InFeSc2 in P4/mmm by LDA → density of states N(E) averaged over approximately EF ± 0.2 eV 0.420 states/eV per atom, average electron speed at the Fermi level 4.333 10⁵ m/s
Al4Ga2N3P3 in Cm, biaxial ε∥ = +2%, (100) plane by GGA-PBEsol (remark: doubtful: the gap is so narrow that the bands may be inverted) → reciprocal of the direction-averaged inverse hole effective mass 0.491 m₀
K2Au2SeS5 in C2 by HSE06 → formation energy from the elements -0.49 eV atom⁻¹
CdI2-type HfSe2 by HSE06 → calculated Eg (direct) 2.244 eV; vs experiment: smallest direct gap = 2.02 eV (1T, reflectivity)